Computed values

[PBE+U] Cs₂V₆O₁₃ (C2/m): V/N = 14 Å^3/atom
[PET-OMat-S (machine-learned potential)] Sr₃Ni₂O₅ (Immm), biaxial ε∥ = +2.4%, (100) plane: V/N = 15 Å^3/atom
[DFT-PBEsol] In₄O₄SeS (P-6m2), biaxial ε∥ = +1%, (0001) plane: V/N = 15 Å^3/atom
[PET-OMAD-S (machine-learned potential)] MgCo₆Ge₃Si₃ (P-6m2), at p = 3 GPa: V/N = 12 Å^3/atom
[DFT (LDA)] Ag₄VO₄ (I-4): V/N = 14 Å^3/atom
[rev-vdW-DF2] Ge₂Sb₂S₅ (P-3m1): V/N = 22 Å^3/atom
[SevenNet-0+D3(BJ) (machine-learned potential)] CdSn₂ZnO₄ (P4mm): V/N = 15 Å^3/atom
[DFT-PBE] TiTaSiGe (Pmmn): V/N = 16 Å^3/atom
[PET-OMat-S (machine-learned potential)] HfZr3O8 (P-4m2), +2.4% uniaxial strain along [001]: V/N = 12 Å^3/atom
[DFT-PBEsol] Cu2PbGeS4 (I-4), +1.2% biaxial strain in the (001) plane: V/N = 21 Å^3/atom
[DFT-PBEsol] MgLu2S4 (Fd-3m), +3.6% biaxial strain in the (001) plane: V/N = 23 Å^3/atom [measured: unstrained MgLu2S4 (Fd-3m): volume 23.44 Å³/atom (diffraction)]
[DFT-PBEsol] ordered Ge₀.₇₅Si₀.₂₅ (P3m1): V/N = 22 Å^3/atom
[Stillinger-Weber (force field)] ordered Cd₀.₅Zn₀.₅Se (R3m): V/N = 25 Å^3/atom
[DFT-PBEsol] BaSrTi₂O₆ (BST50) (Amm2), -1% [100] uniaxial strain: V/N = 12 Å^3/atom
[revTPSS] Ge2SnTiO6 (P4/mmm): V/N = 12 Å^3/atom
[RPBE] In2AsSb (P-4m2), at 1.5 GPa: V/N = 33 Å^3/atom
[DFT-PBE] Ga₃Al₃As₅Sb (Cm), biaxial ε∥ = +2%, (001) plane: V/N = 26 Å^3/atom
[DFT-PBEsol] zinc-blende CuCl (F-43m), -0.75% biaxial strain in the (110) plane: V/N = 19 Å^3/atom [measured: unstrained CuCl (F-43m): volume 19.90 Å³/atom (diffraction)]
[rigid-ion Morse (force field)] hexagonal zinc metatitanate: V/N = 10 Å^3/atom
[DFT-PBE] beta-tin(IV) nitride (P6₃/m): V/N = 17 Å^3/atom
[DFT-r2SCAN] CaWO₃ (Pm-3m), at p = 2 GPa: V/N = 12 Å^3/atom
[DFT-PBE] Sb3B5As8 (Pm): V/N = 21 Å^3/atom
[MEAM (force field)] MnCoNi₆ (P4/mmm), biaxial ε∥ = +0.8%, (001) plane: V/N = 11 Å^3/atom
[DFT-PBEsol] ScBN₂ (P3m1): V/N = 10 Å^3/atom
[SCAN] MgCdAsCl (P-6m2): V/N = 25 Å^3/atom
[DFT (LDA)] ordered In₀.₅Ga₀.₅N (P3m1): V/N = 13 Å^3/atom
[WC] CaPbF₄ (R-3m), biaxial ε∥ = -2%, (0001) plane: V/N = 15 Å^3/atom
[DFT (LDA)] Fe (Fm-3m) (remark: doubtful): V/N = 10 Å^3/atom [measured: volume 11.58 Å³/atom (diffraction)]
[SevenNet-l3i5 (machine-learned potential)] Ga₂InBAs₄ (Pm), biaxial ε∥ = +2.4%, (001) plane: V/N = 23 Å^3/atom
[DFT-PBE] W₃TlO₉ (P6mm), biaxial ε∥ = -1.2%, (10-10) plane: V/N = 14 Å^3/atom
[MACE-MPA-0+D3(BJ) (machine-learned potential)] ordered Zn₀.₇₅Hg₀.₂₅Se (Pm), biaxial ε∥ = -0.5%, (010) plane: V/N = 24 Å^3/atom
[DFT-PBE] BiSbO₄ (bismuth antimonate) (Cmmm): V/N = 15 Å^3/atom [measured: BiSbO4 (C2/c): volume 12.86 Å³/atom (293 K, diffraction)]